{"formula": "Cu2MgSiS4", "sg": "I-42m, no. 121", "experimental value": "Cu2MgSiS4 (Pmn21): volume = 18.83 Å³/atom (293 K, diffraction)", "xc": "PBEsol+U", "volume [Å³ per atom]": 18.7}
{"formula": "Ca6SO2F6", "sg": "P-31m, no. 162", "xc": "HSE06+D3(BJ)", "volume [Å³ per atom]": 14.5}
{"formula": "nickel cobalt germanide (NiCo2Ge2)", "sg": "P4/mbm, no. 127", "case": "external pressure of 10 GPa", "xc": "SG4", "volume [Å³ per atom]": 11.3}
{"formula": "Ca2Ag3Ga", "sg": "R-3m", "xc": "hybrid DFT (HSE06)", "volume [Å³ per atom]": 22.2}
{"formula": "CsScTe2", "sg": "P63/mmc", "xc": "DFT (r2SCAN)", "volume [Å³ per atom]": 36.3}
{"formula": "Pb3CdSe4", "sg": "Amm2", "case": "at 2 GPa", "xc": "GFN1-xTB (tight binding)", "volume [Å³ per atom]": 24.7}
{"formula": "Mg-Ti-Ir compound MgTi3Ir4", "sg": "R-3m, no. 166", "xc": "SevenNet-0 (machine-learned potential)", "volume [Å³ per atom]": 15.4}
{"formula": "C4OS5", "sg": "Pc", "case": "at 8 GPa", "experimental value": "C4OS5 (Pc) at ambient pressure: volume = 18.66 Å³/atom (294 K, diffraction)", "xc": "r2SCAN+D3(BJ)", "volume [Å³ per atom]": 13.9}
{"formula": "Ba2Au6AlTl5", "sg": "Pm", "xc": "DFT (r2SCAN)", "volume [Å³ per atom]": 25.5}
{"formula": "ordered BaPdSe0.5S1.5", "sg": "P-1, no. 2", "xc": "DFT (r2SCAN)", "volume [Å³ per atom]": 26.6}
{"formula": "Ga4AlNP4", "sg": "P1, no. 1", "case": "biaxial ε_∥ = -0.8%, (001) plane", "xc": "hybrid DFT (HSE06)", "volume [Å³ per atom]": 17.9}
{"formula": "Al3GaBP5", "sg": "Cm", "case": "+2% uniaxial strain along [001]", "xc": "hybrid DFT (HSE06)", "volume [Å³ per atom]": 18.6}
{"formula": "zirconium cobalt silicide (Zr2CoSi3)", "sg": "P63/mmc, no. 194", "xc": "SevenNet-0 (machine-learned potential)", "volume [Å³ per atom]": 14.5}
{"formula": "ZrPtNi3Pd", "sg": "R3m", "xc": "DFT-PBEsol", "volume [Å³ per atom]": 13.4}
{"formula": "C4H10N2O4", "sg": "P212121, no. 19", "experimental value": "volume = 8.11 Å³/atom (diffraction)", "xc": "rVV10", "volume [Å³ per atom]": 7.9}
{"formula": "K4CdCl6 (potassium hexachlorocadmate)", "sg": "R-3c, no. 167", "case": "biaxial ε_∥ = -3%, (0001) plane", "experimental value": "unstrained K4CdCl6 (R-3c): volume = 27.64 Å³/atom (diffraction)", "xc": "hybrid DFT (HSE06)", "volume [Å³ per atom]": 28.3}